Q: What does PBEsol give for GaIn4P3Sb2 (R3m)?
A: The volume is 27.8 Å³/atom.

Task: estimate the PBEsol result for intermetallic Sc4Pd3AuAg4 (Imm2).
Answer: volume 17.4 Å³/atom

Q: What does r²SCAN+D3(BJ) give for Ta2CTe2 (R-3m) (cell parameters taken from Ta2CSe2)?
A: The theoretical band gap is 0.00 eV.

Task: estimate the r2SCAN result for Co2CaSiSb (I4mm).
Answer: density of states within about 0.2 eV of the Fermi level 0.539 states/eV per atom

Q: What does r2SCAN give for dimanganese arsenide (P4/nmm) (+3% uniaxial strain parallel to [100])?
A: The volume is 15.9 Å³/atom.
As measured, unstrained Mn2As (P4/nmm) has a volume of 14.86 Å³/atom (diffraction).

Q: What does PBEsol give for HfTiB4 (P6/mmm) (1 + 1 superlattice)?
A: The electrons' mean free path at 300 K is 42.33 nm.

Task: estimate the Stillinger-Weber (force field) result for HgCd2SSe2 (P1).
Answer: volume 26.8 Å³/atom

Q: What does LDA give for Ba4Tl3InBi3As (Cm)?
A: The theoretical band gap is 0.61 eV.

Q: What does optB88-vdW give for Nb2O2IBr3 (P1) (+3% uniaxial strain along [010])?
A: The energy relative to the unstrained cell is 6.057 meV/atom and the uniaxial stress, positive in tension is 2.674 GPa.

Task: estimate the r2SCAN result for Hf3TiAl2C2 (hafnium titanium aluminum carbide) (P3m1).
Answer: energy of formation -0.78 eV/atom

Q: What does Stillinger-Weber (force field) give for cadmium(II) selenide (R3m) (-1% uniaxial strain parallel to [1-100])?
A: The energy relative to the unstrained cell is 0.718 meV/atom and the uniaxial stress, positive in tension is -0.826 GPa.

Q: What does r2SCAN give for RuBaAsO6 (P312) (remark: not the ground state)?
A: The volume is 14.3 Å³/atom.

Task: estimate the HSE06 result for AuCoTe2 (gold cobalt telluride) (P63/mmc).
Answer: energy of formation -0.15 eV/atom

Q: What does r2SCAN give for intermetallic Mg3Pt2Ag (P4/mmm)?
A: The energy of formation is -0.68 eV/atom.

Q: What does r2SCAN give for Hg4Se3S (Amm2)?
A: The mean distance from Se to its 4 nearest neighbours is 2.679 Å.

Q: What does optB88-vdW give for intermetallic Hf2Ag (I4/mmm)?
A: The density of states within about 0.2 eV of the Fermi level is 0.426 states/eV per atom and the mean Fermi velocity is 4.616 10⁵ m/s.